Q: What does DFT-PBE give for LiScZr2 in Pmm2 (at 6 GPa)?
A: The density of states within about 0.2 eV of the Fermi level is 1.112 states/eV per atom.

Task: estimate the DFT-PBE result for Rb4Cd2CS2 in P4/mmm (at 1.5 GPa).
Answer: density of states within about 0.2 eV of the Fermi level 0.554 states/eV per atom

Task: estimate the HSE03 result for a nanosheet of CoC2N2S2.
Answer: electron affinity 4.18 eV

Task: estimate the MACE-MPA-0 (machine-learned potential) result for Ba2ZrTaO6 in P4/mmm.
Answer: bulk modulus 152 GPa

Task: estimate the PET-MAD-S 1.6 (machine-learned potential) result for Pb7S2Se5 in C2/m.
Answer: formation energy -0.69 eV per atom

Task: estimate the PBE+D3(BJ) result for Ga4TeSe3 in P3m1 (-1.5% uniaxial strain along [1-100]).
Answer: lattice constant a 3.818 Å, lattice constant c 32.27 Å, density 5.195 g/cm³, mean distance to the nearest neighbour 2.485 Å, shortest distance from Ga to its first shell of neighbours 2.443 Å and longest distance from Ga to its first shell of neighbours 2.618 Å

Task: estimate the DFT-PBEsol result for Sr2CaTeO6 in C2/m (remark: doubtful).
Answer: hole mass (harmonic mean over directions) 1.944 m_e

Q: What does PET-OMat-S (machine-learned potential) give for GaAlNP in Pm (+2.25% shear strain between [010] and [100])?
A: The energy relative to the unstrained cell is 1.372 meV/atom and the shear stress is 1.191 GPa.

Q: What does MS2 give for PbMgSSe in Pmm2?
A: The hole mass (harmonic mean over directions) is 0.302 m_e.

Task: estimate the DFT-PBE result for rhombohedral LaNiO3.
Answer: density of states within about 0.2 eV of the Fermi level 0.380 states/eV per atom

Q: What does DFT-r2SCAN give for Ba4Zr3TiO12 in P4/mmm (remark: doubtful)?
A: The hole mass (harmonic mean over directions) is 1.496 m_e.

Task: estimate the optB88-vdW result for hexagonal close-packed elemental lithium.
Answer: volume 19.8 Å³ per atom
Experiment gives it a volume of 21.34 Å³/atom (78 K, diffraction).